Within HSE06@PBE, GaInO3 (R3c) is found to have a computed band gap of 3.30 eV. Experiment gives GaInO3 (β-Ga2O3 type, C2/m) a band gap of 3.3 eV (approximate).
Within DFT (LDA), the (110) surface of BeFeCoSi (F-43m) (5.6 Å film) (remark: doubtful) is found to have a work function of 5.21 eV.
GaAl2AsSb2 (P1) was studied in DFT-PBE, where its lattice constant a equals 4.291 Å, its lattice constant b equals 7.418 Å and its lattice constant c equals 11.33 Å.
Within DFT (LDA), ordered Al₀.₅In₀.₅P (No. 115) is found to have an elastic Debye temperature of 380.7 K.
Within MACE-MPA-0 (machine-learned potential), HfTiO4 (C2/m) is found to have a formation energy of -3.43 eV/atom. In experiments on HfTiO4 (orthorhombic alpha-PbO2 type, disordered, Pbcn), the formation enthalpy is -2034 kJ/mol (powder, 298 K, oxide-melt solution calorimetry with tabulated oxide enthalpies).
The (112̄0) surface plane of Pb3 Se1 Te2 (No. 164) (4.6 Å slab) was studied in DFT-PBE, where its electron affinity equals 3.55 eV.
Neutral Co on the Si site (CoSi) in CaF2-type cobalt disilicide (24-atom host supercell) was studied in DFT-r2SCAN, where its density of states within about 0.4 eV of the Fermi level equals 0.350 states/eV per atom, its spin polarisation near the Fermi level equals 8.18 %, its net spin moment of the cell equals 1.689 μB and its largest spin moment on one atom equals 1.632 μB.
As substituting for Sn in SnGe7 (Pmm2) (1 in 4) was studied in PET-OMat-S (machine-learned potential), where its substitution energy equals 0.00 eV.
The (100) surface plane of Mg1 Ni2 P1 (No. 62) (9.6 Å slab) was studied in DFT-PBEsol, where its mean distance to the nearest neighbour equals 2.298 Å, its distance between the film's outermost nuclei equals 8.953 Å and its shortest distance between two atoms equals 2.175 Å.
Within DFT-PBE, ordered SrHf₀.₅Zr₀.₅O₃ (No. 87) is found to have a volume of 14.1 Å³/atom.
Within DFT-PBEsol, the (001) surface plane of monazite-type strontium chromate (6.9 Å slab) (remark: doubtful) is found to have a surface energy of 0.30 J/m2.
B1 In1 Sc3 (No. 166) was studied in DFT-PBE (remark: doubtful), where its density of states within about 0.4 eV of the Fermi level equals 0.827 states/eV per atom.
Within DFT-PBEsol, yttrium tantalate (No. 4) is found to have a mean electron effective mass of 1.39 m_e.
The (112̄0) surface plane of ordered Mg₀.₂Hg₀.₂Zn₀.₆S (No. 160) (5.8 Å slab) was studied in DFT-PBEsol, where its mean distance to the nearest neighbour equals 2.302 Å, its distance between the film's outermost nuclei equals 4.556 Å and its shortest distance between two atoms equals 2.240 Å.
Within AM05, Cd on the In site (CdIn) in Al1 Ga1 In1 Sb3 (No. 156) (+1% biaxial strain in the (0001) plane (indexed on the ordered cell), 1 in 4) (remark: doubtful: it includes the strain energy of another functional's geometry) is found to have a substitution energy of 0.67 eV.
A (100) slab of Ir1 Si2 Ti1 (thickness ≈ 8 Å, indices referred to the ordered cell) was studied in DFT-PBEsol, where its lattice constant a equals 5.013 Å, its lattice constant b equals 5.637 Å, its mean distance to the nearest neighbour equals 2.429 Å and its height between the outermost atoms equals 6.218 Å.
The (001) surface plane of Co1 Cu3 (No. 63) (3.5 Å slab) was studied in DFT-PBE, where its work function equals 4.58 eV.
Within PBE+D3, N substituting for O (site 3 of 8) in SnSiO4 (P21) (1 in 16) (remark: doubtful: it includes the strain energy of another functional's geometry) is found to have a substitution energy of 4.96 eV.
W2CrMoO12 (P4) was studied in DFT-r2SCAN (remark: doubtful: so small a gap may close between the k-points), where its computed band gap equals 0.02 eV.
Within DFT-r2SCAN, O10 Ti1 V1 W2 (No. 25) is found to have a net magnetic moment of 0.05 μB/atom.
Pb on the Li site (PbLi) in Cu1 Li2 P1 (No. 194) (1 in every 16 substituted) was studied in DFT-r2SCAN, where its density of states within about 0.4 eV of the Fermi level equals 0.103 states/eV per atom.
A neutral Li interstitial in CoGa2O4 (Fd-3m) (28-atom cell) was studied in DFT-PBE (remark: doubtful), where its computed widest gap near the Fermi level equals 0.223 eV. When undoped CoGa2O4 (spinel, Fd-3m) is measured, the optical gap is 3.55 eV (single crystal, ellipsometry).
Within DFT-PBEsol, zinc blende gallium phosphide is found to have a volume of 20.1 Å³/atom. Measurements on GaP (F-43m) find a volume of 20.24 Å³/atom (diffraction).
Within DFT (LDA), the (010) surface plane of Ge2 N4 Sn1 (No. 11) (6.4 Å slab) is found to have a computed smallest direct gap of 0.677 eV.